Computed values

| crystal | symmetry | system | method | remark | result | observed |
|---|---|---|---|---|---|---|
| CdO | Fm3̄m, No. 225 | - | DFT-r2SCAN | - | total energy per atom referenced to the zinc-blende (B3) structure -94.02 meV/atom | - |
| MnIn | P6/mmm, No. 191 | uniaxial strain ε = -2% along [112̄0] | DFT-r2SCAN | without LO-TO splitting | ω_max(Γ) 264 cm⁻¹ | - |
| Sc3S2 | R-3m | - | DFT-PBEsol | - | lowest optical-branch frequency at the BZ center (negative for an imaginary mode) 134.1 cm⁻¹; basal-plane ρe-ph at 300 K 108.2 micro-ohm cm; phonon-induced electrical resistivity in the c direction at 300 K 67.12 micro-ohm cm; total EPC strength λ 0.396; electronic mean free path ℓ at 300 K 2.501 nm | - |
| ZnSiPAs | Cc, No. 9 | - | DFT-r2SCAN | - | lattice parameter a 7.765 Å; unit cell dimension b 7.766 Å; lattice parameter c 6.578 Å; crystallographic density Dx 4.111 g/cm^3; average nearest-neighbor distance ⟨dNN⟩ 2.310 Å; β (conventional cell) 125.7 degrees | - |
| BaMg₆Al₂ | P4/mmm, No. 123 | - | PET-MAD-S 1.6 (machine-learned potential) | - | K0 37 GPa | - |
| YFeO₃ | R3̄c, No. 167 | - | DFT-r2SCAN | - | crystallographic density Dx 5.623 g/cm^3; average nearest-neighbor distance ⟨dNN⟩ 2.041 Å; lattice parameter a 5.504 Å; lattice parameter c 13.02 Å; mean Y-site bond distance (CN = 12) 2.740 Å | YFeO3 (perovskite, Pnma): density = 5.667 g/cm³ (from unit-cell volume) |
| WSi | P4/nmm, No. 129 | uniaxial strain ε = -1% along [100] | DFT-HSE06 | - | calculated energy band gap 0.00 eV | - |
| wurtzite H₄NF | - | - | DFT-PBEsol | - | cell volume per atom 9.9 Å^3/atom | volume = 10.17 Å³/atom (diffraction) |
| Au₆As₂O₆SeS | R3, No. 146 | - | DFT-r2SCAN | - | heat of formation -0.33 eV atom⁻¹ | - |
| Cd2Hg2STe3 | P3m1 | - | AM05 | - | calculated energy band gap 0.00 eV | - |
| beta-cristobalite-type GeO₂ | I4̄2d, No. 122 | ε_biax = +3% in the (001) plane | GW (G₀W₀@r²SCAN) | - | calculated energy band gap 6.85 eV | unstrained GeO2 (rutile, P42/mnm): optical gap = 5.35 eV (direct-allowed transition) |
| Cs₂Ag₂SeTe | P4mm, No. 99 | - | vdW-DF | doubtful | hole effective mass mh* harmonically averaged over directions 0.706 m_0 | - |
| TiS2 | P63mc | +1.6% biaxial strain in the (0001) plane | rVV10 | without LO-TO splitting | ω_max(Γ) 355 cm⁻¹ | - |
| PdF3 | R-3c | - | HSE12s | doubtful: it relaxed to a cell whose proportions differ from the given one's by over 8% | density of states within about 0.2 eV of the Fermi energy 0.279 states/eV per atom | - |
| MoAu₃ | P6₃/mmc, No. 194 | - | DFT-HSE06 | - | calculated energy band gap 0.00 eV | - |
| Hf₃NbTa₄Ge₄ | Amm2, No. 38 | - | DFT-r2SCAN | - | density of states within about 0.4 eV of the Fermi energy 0.352 states/eV per atom; highest Γ-point phonon frequency of the simulation cell 262.2 cm⁻¹ | - |
| CoAl₂ | P6̄2m, No. 189 | - | DFT-r2SCAN | - | cell volume per atom 12.7 Å^3/atom | - |
| Rb2CsTeH | P4/mmm | - | PET-OMat-S (machine-learned potential) | - | elastic constant C44 6.82 GPa; νH 0.206; longitudinal sound speed in the polycrystalline material 2.528 km/s; S-wave velocity of the polycrystalline material 1.538 km/s; θD from the mean sound velocity 149.7 K | - |
| SrCa3Zn6Ga2 | R3m | - | PET-OMat-S (machine-learned potential) | - | elastic constant C44 22.74 GPa; νH 0.243; longitudinal sound speed in the polycrystalline material 3.437 km/s; S-wave velocity of the polycrystalline material 2.003 km/s; θD from the mean sound velocity 238.2 K | - |
| Y₂ZrN₃ | P3̄m1, No. 164 | at 8 gigapascals | DFT-HSE06 | - | cell volume per atom 13.0 Å^3/atom | - |
| Ta3Cu | Cmmm | - | DFT-r2SCAN | - | density of states within about 0.2 eV of the Fermi energy 0.854 states/eV per atom; mean carrier speed at the Fermi energy 4.254 10⁵ m/s; G_VRH 56.42 GPa; isotropic Young's modulus in the Voigt–Reuss–Hill (VRH) scheme 154.2 GPa; νH 0.366; longitudinal sound speed in the polycrystalline material 4.195 km/s | - |
| Al₄AsS₃ | I4/mmm, No. 139 | uniaxial strain ∥ [001]: +3.6%, transverse dimensions constant | HSEsol | - | calculated energy band gap 0.00 eV | - |
| AgZn₅ | P6̄2m, No. 189 | - | r²SCAN+SOC | - | cell volume per atom 14.5 Å^3/atom | - |
| CsBeAs | C2/m, No. 12 | - | DFT-HSE06 | - | calculated lowest direct bandgap 2.369 eV | - |
| Sn₃Si₅GeC₃ | Cm, No. 8 | ε_biax = -3% in the (001) plane | DFT-r2SCAN | - | lattice parameter a 6.234 Å; unit cell dimension b 10.80 Å; lattice parameter c 6.534 Å; crystallographic density Dx 4.820 g/cm^3; average nearest-neighbor distance ⟨dNN⟩ 2.076 Å; d_min(C–first shell) 1.888 Å | - |
| MnCo₅P | P4/mmm, No. 123 | - | DFT-HSE06 | doubtful | cell volume per atom 12.6 Å^3/atom | - |
| InAl₂N₃ | P3̄m1, No. 164 | uniaxial strain ε = +2% along [11̄00] | DFT-r2SCAN | - | energy relative to the unstrained structure 4.322 meV/atom; tension-positive uniaxial stress 7.112 GPa | - |
| BaSr₂Mn₂O₈ | R3m, No. 160 | - | DFT-HSE06 | - | highest Γ-point phonon frequency of the simulation cell 902.7 cm⁻¹; highest spin moment of any atom 1.621 Bohr magnetons | - |
| Sc₂PdAg | Fm3̄m, No. 225 | - | DFT-PBEsol | - | heat of formation -0.59 eV atom⁻¹ | - |
| PdAl₄Si | R3̄m, No. 166 | - | DFT-r2SCAN | - | cell volume per atom 17.4 Å^3/atom | - |
| Ta6O | C2/m | -1.2% biaxial strain in the (001) plane | DFT-PBEsol | - | density of states within about 0.2 eV of the Fermi energy 0.523 states/eV per atom; energy relative to the unstrained structure 5.046 meV/atom; average in-plane stress (σxx + σyy)/2 (tensile > 0) -4.234 GPa | - |
| CsAuBr₂ | C2/m, No. 12 | - | DFT-r2SCAN | - | highest Γ-point phonon frequency of the simulation cell 246.1 cm⁻¹ | - |